{"formula": "BaSr₂BiBr₃", "sg": "P4/mmm, tetragonal", "xc": "HSE", "calculated minimum direct energy gap [eV]": 1.68, "calculated band gap including spin-orbit coupling [eV]": 1.32, "theoretical density [g/cm^3]": 4.35, "ΔE vs. competing phases [meV/atom]": 59}
{"formula": "Al₂Se₃", "sg": "Cc, monoclinic", "xc": "r²SCAN", "calculated minimum direct energy gap [eV]": 2.60, "observed": "band gap 3.1 eV (α, monoclinic)"}
{"formula": "scheelite-type LuVO₄", "xc": "HSE", "calculated minimum direct energy gap [eV]": 4.19, "observed": "LuVO4 (I41/amd): band gap 3.79 eV (normal-incidence reflectance maximum)"}
{"formula": "LaSb3O6(PO4)2", "sg": "R-3m", "xc": "r²SCAN+rVV10", "calculated minimum direct energy gap [eV]": 3.46}
{"formula": "Bi₂GeS₄", "sg": "R3̄m, rhombohedral", "xc": "HSE06+D3", "calculated minimum direct energy gap [eV]": 1.04, "calculated band gap including spin-orbit coupling [eV]": 0.56, "theoretical density [g/cm^3]": 6.35, "ΔE vs. competing phases [meV/atom]": 75}
{"formula": "GdSnI₈O₂₃F", "sg": "P1, triclinic", "xc": "HSE", "calculated minimum direct energy gap [eV]": 3.93}
{"formula": "Bi2WO6", "sg": "C2/m", "xc": "HSE", "calculated minimum direct energy gap [eV]": 3.38}
{"formula": "Pb₂BiTe₃I", "sg": "R3m, rhombohedral", "xc": "r²SCAN+rVV10", "calculated minimum direct energy gap [eV]": 0.31}